Computed values

We ran HISS on Hf5Ir in C2/m and found that its atomic volume is 20.9 Å3/atom.
When Hf6PtAl2 in P-62m (-0.8% uniaxial strain along [1-100]) is calculated with PBEsol, the atomic volume is 19.6 Å3/atom.
We ran HSE06 on tetragonal AgNaIn₂Te₄ in I4̄2m and found that its enthalpy of formation is -0.54 eV per atom.
We ran LDA on cubic AgTaO₃ in Pm3̄m (at the lattice parameters of KTaO₃) and found that its hole effective mass (harmonic mean over directions) is 1.617 m_0, its G_VRH is 88.95 GPa, its VRH Young's modulus is 234.0 GPa, its C11 is 438.1 GPa and its C12 is 98.23 GPa.
When rhombohedral Fe₆IrAl in R3̄m is calculated with r2SCAN, the enthalpy of formation is -0.16 eV per atom.
When tetragonal BeMgGe₂As₄ in I4̄2m is calculated with HSE06, the computed minimum direct energy gap is 0.574 eV.
When trigonal Zn₃STe₂ in P3m1 is calculated with MACE-MPA-0 (machine-learned potential), the enthalpy of formation is -0.54 eV per atom.
When rhombohedral In₆AlP₃As₄ in R3m is calculated with r2SCAN, the N(E) within ~0.4 eV of EF is 0.401 states/eV per atom.
When trigonal VMo₂ in P3̄m1 is calculated with MS0, the enthalpy of formation is -0.13 eV per atom.
When orthorhombic Mg₂Zn₂S₃Te in Pmmm is calculated with TM, the N(E) within ~0.2 eV of EF is 0.093 states/eV per atom.
When orthorhombic AgScInAl in Pmmm is calculated with vdW-DF (remark: doubtful: it includes the strain energy of another functional's geometry), the enthalpy of formation is -0.24 eV per atom.
When orthorhombic CoPdPt in Imm2 is calculated with EAM (force field), the lowest zone-center optical phonon frequency (negative if imaginary) is 110.0 cm⁻¹.
We ran HSE06 on tetragonal UAg₂Ge₂ in I4/mmm and found that its N(E) within ~0.2 eV of EF is 0.268 states/eV per atom, its spin polarisation in the vicinity of the Fermi level is 29.99 % and its largest atomic spin magnetic moment is 2.597 Bohr magnetons.
When ScGa2AlN4 in Pm is calculated with GLLB-SC, the computed band gap Eg is 4.47 eV.
When hexagonal WC in P6̄m2 (+0.75% biaxial strain parallel to (112̄0)) is calculated with LDA, the atomic volume is 10.2 Å3/atom. In the lab, unstrained WC (P-6m2) shows a volume of 10.38 Å³/atom (diffraction).
When orthorhombic YPS in Pnma is calculated with r2SCAN, the enthalpy of formation is -1.80 eV per atom.